{"formula": "Cd5Mg2Se2Te5", "sg": "R3m", "xc": "SevenNet-l3i5+D3(BJ) (machine-learned potential)", "volume [Å³/atom]": 32}
{"formula": "C18H10Cl2", "sg": "P-1", "case": "at a pressure of 3 GPa", "xc": "r2SCAN+D3(BJ)-ATM", "volume [Å³/atom]": 9, "observed": "C18H10Cl2 (P-1) at ambient pressure: volume = 10.80 Å³/atom (293 K, diffraction)"}